| Compound | Space group | System | Theory | Remark | Atomic volume [Å³/atom] | experimental value |
|---|---|---|---|---|---|---|
| CuPt-ordered InGaSb2 | R3m | -2.25% biaxial strain in the (0001) plane | PBE | - | 32.2 | - |
| CuNi3 | I4/mmm, No. 139 | - | SevenNet-0 (machine-learned potential) | - | 11.0 | - |
| Mo2W5 | C2/m, No. 12 | - | EAM (force field) | - | 15.9 | - |
| Au3InO2 | Pmma, No. 51 | - | MACE-MPA-0 (machine-learned potential) | - | 19.1 | - |
| SiO2 (silicon dioxide) | P3121, No. 152 | (0001) biaxial strain, ε = +1.2% | PBE+D3 | - | 12.7 | unstrained SiO2 (P3221): volume = 13.03 Å³/atom (diffraction) |
| TaSr3LiO6 | R-3c, No. 167 | - | revPBE | - | 14.9 | - |
| Al6Ni3Rh2Pt | Pmm2, No. 25 | - | SevenNet-0 (machine-learned potential) | doubtful: it relaxed to a cell whose proportions differ from the given one's by over 8% | 13.1 | - |
| InAuLa | P-62m, No. 189 | - | PBE | - | 25.9 | volume = 24.79 Å³/atom (diffraction) |
| Cu3AgCo4 | I4/mmm, No. 139 | +0.8% uniaxial deformation along [001] | PBE | - | 12.2 | - |
| MnCdSeTe | Cm, No. 8 | -1.5% uniaxial deformation along [100] | PBEsol | - | 28.5 | - |
| Nb2Se3Te | P3m1, No. 156 | (0001) biaxial strain, ε = -2% | PBE+D3(BJ) | - | 21.0 | - |
| MoHfP2 | P-3m1 | - | PET-OMat-S (machine-learned potential) | - | 16.1 | - |
| InNbScC | P63mc, No. 186 | - | PBE | - | 17.0 | - |
| Nb2ZnCdSe7 | C2, No. 5 | - | PBEsol | - | 26.5 | - |
| VZrHfN3 | P3m1, No. 156 | - | PBE | doubtful | 10.9 | - |
| SiGe | Cm | -1.5% uniaxial strain along [100] | Tersoff (force field) | - | 21.1 | - |
| Mg2Na2CO | R3m, No. 160 | - | PBEsol | - | 15.4 | - |
| Ge2Si | P3m1, No. 156 | +1.5% uniaxial deformation along [11-20] | Tersoff (force field) | - | 21.9 | - |
| NbInP2I2 | P2/m, No. 10 | under 1.5 GPa pressure | PBE+D3(BJ) | - | 24.9 | - |
| SnGeSeTe | Pmc21 | +1% biaxial strain in the (100) plane | LDA | - | 26.5 | - |
| Te2PbO6 | P21/c, No. 14 | - | MACE-MPA-0 (machine-learned potential) | doubtful: it relaxed to a cell whose proportions differ from the given one's by over 8% | 17.8 | - |
| Ti2NbVN4 | Pmmm | - | PET-OMAD-S (machine-learned potential) | - | 9.4 | - |
| MoW2GeSi5 | Cm, No. 8 | (100) biaxial strain, ε = +3% | PBEsol | - | 14.3 | - |
| Cs2KInI6 | Fm-3m | -2.4% biaxial strain in the (001) plane | PBEsol | - | 45.0 | - |
| rutile (titania) | - | - | AM05 | - | 10.4 | volume = 10.39 Å³/atom (diffraction) |
| NbTaAsP | Cm, No. 8 | -0.75% uniaxial deformation along [010] | PBEsol | - | 16.3 | - |
| willemite-II trisilicon tetranitride | - | (111) biaxial strain, ε = +1.5% | GFN1-xTB (tight binding) | - | 10.6 | unstrained Si3N4 (P63/m): volume = 10.39 Å³/atom (200 K, diffraction) |
| Co6WTa | P4/mmm, No. 123 | -2.4% uniaxial deformation along [110] | EAM (force field) | - | 12.2 | - |
| alpha-trilithium nitride | - | (0001) biaxial strain, ε = +2% | PBE | - | 11.5 | unstrained Li3N (P6/mmm): volume = 11.36 Å³/atom (diffraction) |
| Ga5N2As3 | Imm2 | at 12 GPa | PBEsol | - | 15.6 | - |
| AlFe2Mo | I4/mmm, No. 139 | (001) biaxial strain, ε = +0.75% | PBEsol | - | 12.3 | - |
| WZ indium(III) arsenide | - | (0001) biaxial strain, ε = -3% | PBEsol | - | 27.1 | unstrained InAs (F-43m): volume = 27.79 Å³/atom (diffraction) |